Computed values

N12 run on MoPO5 in C2/c finished: volume = 12.6 Å³/atom [experimental value: MoPO5 (Cc): volume = 12.23 Å³/atom (300 K, diffraction)]
r2SCAN run on zircon-type LuVO4 in I41/amd, -1% uniaxial strain along [110] finished: volume = 12.8 Å³/atom [experimental value: unstrained LuVO4 (I41/amd): volume = 12.80 Å³/atom (298 K, diffraction)]
PET-OMat-S (machine-learned potential) run on zirconium dialuminide in I41/amd finished: volume = 18.1 Å³/atom
PBEsol run on Sc4Ag2MgAl in R-3m finished: volume = 20.1 Å³/atom